{"compound": "Ga2AlP3", "space_group": "P3m1, #156", "method": "SevenNet-0 (machine-learned potential)", "C44 [GPa]": 25.61, "Poisson's ratio (Voigt–Reuss–Hill average)": 0.331, "H_V (empirical estimate) [GPa]": 4.310, "polycrystalline P-wave velocity [km/s]": 5.730, "shear sound speed (polycrystalline) [km/s]": 2.881, "elastic Debye temperature θ_D [K]": 349.4}
{"compound": "PbCdS2", "space_group": "R3m, #160", "method": "PBEsol", "calculated band-gap energy [eV]": 1.3}
{"compound": "CsRb3Se6", "space_group": "Cm", "system": "-4.5% biaxial strain in the (001) plane", "method": "PBEsol", "calculated band-gap energy [eV]": 0.6}
{"compound": "AlV2O4", "space_group": "Fd-3m", "system": "started as Fd-3m", "method": "r2SCAN", "D(E) averaged from about 0.4 eV below to about 0.4 eV above E_F [states/eV per atom]": 0.433, "electron spin polarization in an energy window around E_F [%]": 99.48, "largest on-site spin moment [μB]": 2.247}
{"compound": "hexagonal close-packed iridium", "method": "PBEsol", "volume per atom [Å3/atom]": 14, "expt.": "Ir (Fm-3m): volume 14.15 Å³/atom (diffraction)"}
{"compound": "TiNbGeSi3", "space_group": "C2, #5", "system": "ε_[100] = -1%, uniaxial", "method": "PBEsol", "maximum distance from Si to its first-shell neighbors [Å]": 3.279, "mean transverse normal strain [%]": 0.163}
{"compound": "Hf3BC2", "space_group": "I4/mmm", "method": "PBEsol", "D(E) averaged from about 0.2 eV below to about 0.2 eV above E_F [states/eV per atom]": 0.268}
{"compound": "WMoSe4", "space_group": "Pmmn", "system": "-1% uniaxial strain along [010]", "method": "GFN1-xTB (tight binding)", "ΔE vs. the undeformed cell [meV per atom]": 0.460, "uniaxial normal stress (compression negative) [GPa]": -0.794}
{"compound": "K3BaSe2Cl", "space_group": "P4/mmm, #123", "method": "rev-vdW-DF2", "calculated direct band gap [eV]": 0.646}
{"compound": "Mg3S2Se", "space_group": "P-3m1, #164", "system": "+2% (11-20) biaxial strain, out-of-plane dimension fixed", "method": "PW91", "calculated direct band gap [eV]": 2.715}
{"compound": "AgCu2Sn", "space_group": "F-43m, #216", "method": "PBEsol", "D(E) averaged from about 0.2 eV below to about 0.2 eV above E_F [states/eV per atom]": 0.224, "mean Fermi speed [10⁵ m/s]": 11.90}
{"compound": "HfTa4C5 (tetratantalum hafnium pentacarbide)", "space_group": "R-3m, #166", "system": "(0001) biaxial strain, ε = -0.5%", "method": "PET-OMAD-S (machine-learned potential)", "volume per atom [Å3/atom]": 11}
{"compound": "orthorhombic PtSi", "space_group": "Pnma", "method": "PBE", "D(E) averaged from about 0.2 eV below to about 0.2 eV above E_F [states/eV per atom]": 0.244, "Voigt–Reuss–Hill shear modulus [GPa]": 67.84, "Young's modulus E in the Hill approximation [GPa]": 180.1, "Poisson's ratio (Voigt–Reuss–Hill average)": 0.328, "polycrystalline P-wave velocity [km/s]": 4.684, "shear sound speed (polycrystalline) [km/s]": 2.372}
{"compound": "CdSnO2", "space_group": "P4mm, #99", "method": "PBEsol+D3", "volume per atom [Å3/atom]": 16}
{"compound": "VS2", "system": "sheet, +3% uniaxial strain in its plane, at right angles to a shortest lattice vector", "method": "RPBE", "work function φ [eV]": 5.8}
{"compound": "AlInO3", "space_group": "R3c, #161", "method": "PBEsol", "effective mass of electrons [mₑ]": 0.30}
{"compound": "ordered Si0.5Ge0.5O2", "space_group": "Pnc2, #30", "method": "PBE", "calculated direct band gap [eV]": 2.931}
{"compound": "Y4Pd4AlBi", "space_group": "P4/m, #83", "system": "ε_[100] = -3%, uniaxial", "method": "PW91", "remark": "doubtful", "ΔE vs. the undeformed cell [meV per atom]": 5.432}
{"compound": "AlB2N3", "space_group": "Amm2, #38", "method": "rev-vdW-DF2", "formation energy [eV atom⁻¹]": -1.0}
{"compound": "Sb2O3", "space_group": "Pccn", "method": "SCAN", "calculated band-gap energy [eV]": 2.3, "expt.": "optical gap 3.3 eV (orthorhombic)"}
{"compound": "vacancy-ordered double perovskite caesium hexachloroplatinate", "system": "ε_[111] = +1%, uniaxial", "method": "SCAN", "effective mass of electrons [mₑ]": 0.87}
{"compound": "ordered Si0.5Ge0.5", "space_group": "P3m1, #156", "method": "GW (G0W0 from PBE)", "remark": "doubtful: the k-points may have missed a band edge, or a crossing of bands", "calculated band-gap energy [eV]": 0.8, "expt.": "Si0.5Ge0.5 (alloy, amorphous): optical gap 1.45 eV (film, hydrogenated a-Si,Ge:H, about 50 at.% Ge, glow discharge, Tauc plot)"}
{"compound": "SnSi3C2Ge2", "space_group": "Pmm2", "system": "-1.2% biaxial strain in the (100) plane", "method": "PET-MAD-S 1.6 (machine-learned potential)", "remark": "doubtful: it relaxed to a cell whose proportions differ from the given one's by over 8%", "volume per atom [Å3/atom]": 16}
{"compound": "hcp titanium", "method": "MEAM (force field)", "elastic Debye temperature θ_D [K]": 406.9, "expt.": "Debye temperature 425 K (hcp, calorimetric, low-temperature limit, critically evaluated)"}